{"compound": "WNb2CN2", "space_group": "No. 71", "method": "DFT-PBE", "D_calc [g cm⁻³]": 10.56, "mean nearest-neighbour distance [Å]": 2.172, "a [Å]": 3.088, "unit cell dimension b [Å]": 4.386, "lattice parameter c [Å]": 9.510, "average distance from the W site to its 6 nearest neighbors [Å]": 2.201}
{"compound": "Li2Cu2WS4", "space_group": "No. 121", "method": "DFT-PBE", "D_calc [g cm⁻³]": 4.561, "mean nearest-neighbour distance [Å]": 2.347, "a [Å]": 5.758, "lattice parameter c [Å]": 9.950, "average distance from the W site to its 4 nearest neighbors [Å]": 2.307}
{"compound": "GeSc2Te4", "space_group": "I-4m2", "method": "DFT-r2SCAN", "D_calc [g cm⁻³]": 5.472, "mean nearest-neighbour distance [Å]": 2.906, "a [Å]": 5.907, "lattice parameter c [Å]": 11.71, "average distance from the Sc site to its 6 nearest neighbors [Å]": 2.935}
{"compound": "Pt5AlP", "space_group": "No. 123", "method": "DFT-PBE", "D_calc [g cm⁻³]": 16.05, "mean nearest-neighbour distance [Å]": 2.550, "a [Å]": 3.944, "lattice parameter c [Å]": 6.870, "average distance from the Al site to its 12 nearest neighbors [Å]": 2.790, "experiment": "a = 3.896, c = 6.818 Å (tetragonal)"}
{"compound": "MgCdSe2", "space_group": "No. 156", "method": "DFT-PBE", "D_calc [g cm⁻³]": 4.314, "mean nearest-neighbour distance [Å]": 2.622, "a [Å]": 4.321, "lattice parameter c [Å]": 7.013, "average distance from the Mg site to its 4 nearest neighbors [Å]": 2.610}
{"compound": "ZrSiC2", "space_group": "No. 160", "method": "DFT-PBE", "D_calc [g cm⁻³]": 4.419, "mean nearest-neighbour distance [Å]": 1.983, "a [Å]": 3.314, "lattice parameter c [Å]": 16.98, "average distance from the Zr site to its 4 nearest neighbors [Å]": 2.159}
{"compound": "zinc blende BN", "method": "DFT-PBE", "D_calc [g cm⁻³]": 3.459, "mean nearest-neighbour distance [Å]": 1.570, "a [Å]": 3.626, "average distance from the N site to its 4 nearest neighbors [Å]": 1.570, "experiment": "density 3.5 g/cm³ (cubic, 298 K), a = 3.615 Å (zinc blende, high-pressure form)"}
{"compound": "Ge2BiSbSe5", "space_group": "R3m", "method": "rev-vdW-DF2", "D_calc [g cm⁻³]": 6.116, "mean nearest-neighbour distance [Å]": 2.771, "a [Å]": 4.015, "lattice parameter c [Å]": 50.81, "mean first-shell distance ⟨R⟩ for the Se site [Å]": 2.885}
{"compound": "SrFeCdBi", "space_group": "No. 139", "method": "DFT-PBEsol", "D_calc [g cm⁻³]": 7.481, "mean nearest-neighbour distance [Å]": 2.934, "a [Å]": 4.410, "lattice parameter c [Å]": 21.22, "average distance from the Cd site to its 4 nearest neighbors [Å]": 3.118}
{"compound": "BiTaO4", "space_group": "Cmc21", "method": "DFT-PBE", "D_calc [g cm⁻³]": 8.644, "mean nearest-neighbour distance [Å]": 2.040, "a [Å]": 3.944, "unit cell dimension b [Å]": 15.52, "lattice parameter c [Å]": 5.700, "average distance from the Bi site to its 9 nearest neighbors [Å]": 2.720, "experiment": "BiTaO4 (phase not stated): density 9.149 g/cm³ (from XRD lattice parameters)"}
{"compound": "Ca3BiVO7", "space_group": "No. 107", "method": "DFT-PBE", "D_calc [g cm⁻³]": 4.729, "mean nearest-neighbour distance [Å]": 2.079, "a [Å]": 4.138, "lattice parameter c [Å]": 20.19, "average distance from the Bi site to its 6 nearest neighbors [Å]": 2.145}
{"compound": "FeTe2", "space_group": "No. 164", "method": "rev-vdW-DF2", "remark": "not the ground state", "D_calc [g cm⁻³]": 7.543, "mean nearest-neighbour distance [Å]": 2.571, "a [Å]": 3.710, "lattice parameter c [Å]": 5.743, "shortest interatomic distance involving Fe [Å]": 2.571, "experiment": "FeTe2 (Pnnm): density 8.094 g/cm³ (300 K)"}
{"compound": "TaHfC2", "space_group": "No. 186", "method": "DFT-PBE", "D_calc [g cm⁻³]": 10.84, "mean nearest-neighbour distance [Å]": 2.068, "a [Å]": 3.644, "lattice parameter c [Å]": 10.22, "average distance from the Hf site to its 4 nearest neighbors [Å]": 2.201, "experiment": "Ta0.5Hf0.5C (alloy, rock salt, Fm-3m): density 13.6 g/cm³ (X-ray diffraction)"}
{"compound": "SrSc2HfO6", "space_group": "No. 26", "method": "DFT-PBEsol", "D_calc [g cm⁻³]": 6.269, "mean nearest-neighbour distance [Å]": 2.093, "a [Å]": 8.074, "unit cell dimension b [Å]": 5.317, "lattice parameter c [Å]": 5.578, "average distance from the Hf site to its 6 nearest neighbors [Å]": 2.194}
{"compound": "β-Sn3N4", "method": "DFT-PBEsol", "D_calc [g cm⁻³]": 5.898, "mean nearest-neighbour distance [Å]": 2.030, "a [Å]": 8.831, "lattice parameter c [Å]": 3.436, "average distance from the Sn site to its 4 nearest neighbors [Å]": 2.040, "experiment": "Sn3N4 (γ, spinel, Fd-3m): density 7.42 g/cm³"}
{"compound": "WO3", "space_group": "No. 221", "system": "under biaxial strain of +1% in the (001) plane", "method": "DFT-PBEsol", "D_calc [g cm⁻³]": 6.843, "mean nearest-neighbour distance [Å]": 1.912, "shortest center-to-vertex distance in the O coordination polyhedron [Å]": 1.901, "longest O bond length in the first coordination shell [Å]": 1.923, "out-of-plane strain ε⊥ for the (001) orientation [%]": -0.138, "experiment": "unstrained WO3 (P21/c): density 7.16 g/cm³ (crystalline, approximate)"}
{"compound": "BaVSe3", "space_group": "No. 194", "system": "ferromagnetic (0001) planes stacked antiferromagnetically", "method": "DFT (LDA)", "D_calc [g cm⁻³]": 6.158, "mean nearest-neighbour distance [Å]": 2.660}
{"compound": "CsKAgBiBr6", "space_group": "F-43m", "system": "+1.5% biaxial strain in the (110) plane", "method": "DFT-PBEsol", "D_calc [g cm⁻³]": 4.571, "mean nearest-neighbour distance [Å]": 2.990, "shortest center-to-vertex distance in the K coordination polyhedron [Å]": 3.881, "longest K bond length in the first coordination shell [Å]": 4.003, "out-of-plane strain ε⊥ for the (110) orientation [%]": -1.578}
{"compound": "Mg2HgZnTe4", "space_group": "Cm", "method": "DFT-PBEsol", "D_calc [g cm⁻³]": 5.306, "mean nearest-neighbour distance [Å]": 2.715, "a [Å]": 16.68, "unit cell dimension b [Å]": 4.496, "lattice parameter c [Å]": 7.777, "β angle of the conventional unit cell [degrees]": 117.7}
{"compound": "Mo", "space_group": "No. 139", "method": "DFT-PBE", "D_calc [g cm⁻³]": 9.882, "mean nearest-neighbour distance [Å]": 2.637, "a [Å]": 2.637, "lattice parameter c [Å]": 4.637, "average distance from the Mo site to its 12 nearest neighbors [Å]": 2.863, "experiment": "Mo (bcc, Im-3m): density 10.2 g/cm³ (298 K)"}
{"compound": "orthorhombic BaTiO3", "method": "DFT-PBEsol", "D_calc [g cm⁻³]": 6.106, "mean nearest-neighbour distance [Å]": 2.071, "a [Å]": 3.954, "unit cell dimension b [Å]": 5.655, "lattice parameter c [Å]": 5.672, "shortest interatomic distance involving Ti [Å]": 1.873, "experiment": "a = 3.99, b = 5.669, c = 5.682 Å (diffraction, on the paper's own axes); BaTiO3 (P4mm): density 6.017 g/cm³ (theoretical (fully dense) density)"}
{"compound": "Sr2RuTiO6", "space_group": "No. 87", "method": "DFT-PBEsol", "D_calc [g cm⁻³]": 5.889, "mean nearest-neighbour distance [Å]": 2.087, "a [Å]": 5.505, "lattice parameter c [Å]": 7.819, "average distance from the Ti site to its 6 nearest neighbors [Å]": 1.945}
{"compound": "PdPtS2", "space_group": "R3m", "method": "rev-vdW-DF2", "D_calc [g cm⁻³]": 8.616, "mean nearest-neighbour distance [Å]": 2.329, "a [Å]": 3.603, "lattice parameter c [Å]": 18.80, "average distance from the S site to its 3 nearest neighbors [Å]": 2.329}
{"compound": "Y2V2O3S3", "space_group": "No. 115", "method": "DFT-PBEsol", "D_calc [g cm⁻³]": 4.385, "mean nearest-neighbour distance [Å]": 2.180, "a [Å]": 3.679, "lattice parameter c [Å]": 11.86, "average distance from the V site to its 5 nearest neighbors [Å]": 2.079}
{"compound": "HgMgTe2", "space_group": "P63mc", "method": "DFT-PBE", "D_calc [g cm⁻³]": 5.593, "mean nearest-neighbour distance [Å]": 2.837, "a [Å]": 4.669, "lattice parameter c [Å]": 15.10, "average distance from the Mg site to its 4 nearest neighbors [Å]": 2.826}
{"compound": "ScGa4AlN6", "space_group": "No. 8", "method": "DFT-PBE", "D_calc [g cm⁻³]": 5.010, "mean nearest-neighbour distance [Å]": 1.948, "a [Å]": 5.642, "unit cell dimension b [Å]": 9.768, "lattice parameter c [Å]": 5.231, "β angle of the conventional unit cell [degrees]": 90.11}
{"compound": "SnHfO4", "space_group": "No. 31", "method": "DFT-PBEsol", "D_calc [g cm⁻³]": 8.137, "mean nearest-neighbour distance [Å]": 2.069, "a [Å]": 3.203, "unit cell dimension b [Å]": 9.592, "lattice parameter c [Å]": 4.799, "average distance from the Hf site to its 6 nearest neighbors [Å]": 2.075}
{"compound": "TaReS2Te2", "space_group": "P-6m2", "method": "PBE+D3(BJ)", "D_calc [g cm⁻³]": 9.523, "mean nearest-neighbour distance [Å]": 2.588, "a [Å]": 3.331, "lattice parameter c [Å]": 12.46, "average distance from the Ta site to its 6 nearest neighbors [Å]": 2.474}
{"compound": "Ga2ScAlN4", "space_group": "R3m", "method": "DFT-PBEsol", "D_calc [g cm⁻³]": 5.785, "mean nearest-neighbour distance [Å]": 2.106, "a [Å]": 3.014, "lattice parameter c [Å]": 29.28, "average distance from the Ga site to its 6 nearest neighbors [Å]": 2.123}
{"compound": "Ga4AlP2Sb3", "space_group": "No. 160", "method": "DFT-PBEsol", "D_calc [g cm⁻³]": 4.821, "mean nearest-neighbour distance [Å]": 2.475, "a [Å]": 4.142, "lattice parameter c [Å]": 50.99, "average distance from the P site to its 4 nearest neighbors [Å]": 2.451}
{"compound": "CrTiRu2O8", "space_group": "P2/m", "method": "DFT-PBEsol", "remark": "doubtful", "D_calc [g cm⁻³]": 5.945, "mean nearest-neighbour distance [Å]": 1.907, "a [Å]": 4.637, "unit cell dimension b [Å]": 2.801, "lattice parameter c [Å]": 9.249, "β angle of the conventional unit cell [degrees]": 91.12}
{"compound": "FeCoTi4O8", "space_group": "No. 216", "method": "DFT-PBEsol", "D_calc [g cm⁻³]": 4.947, "a [Å]": 8.354}